θ-tantalum nitride | PET-OMAD-S (machine-learned potential) | volume per atom 10.6 Å^3/atom; vs measured: volume = 10.78 Å³/atom (diffraction)
AlB₂N₃ (Cm, No. 8), 12 GPa | rev-vdW-DF2 | volume per atom 8.4 Å^3/atom